{"compound": "triclinic Mg6InBi5", "space_group": "P-1, triclinic", "method": "HSE06", "computed band gap [eV]": 0.00}
{"compound": "ZrSSe", "space_group": "Pmn21", "system": "sheet, 1 layer", "measured": "bulk ZrSSe (alloy, P-3m1): band gap = 1.32 eV (optical absorption)", "method": "HSE06+D3", "computed band gap [eV]": 1.50}
{"compound": "UO2F2", "space_group": "R-3m", "system": "sheet, 1 layer", "method": "SOGGA", "computed band gap [eV]": 2.40}
{"compound": "Cd2ZnS2Te", "space_group": "Imm2", "system": "(100) surface, 8.3 Å film", "method": "sX-LDA", "computed band gap [eV]": 1.98}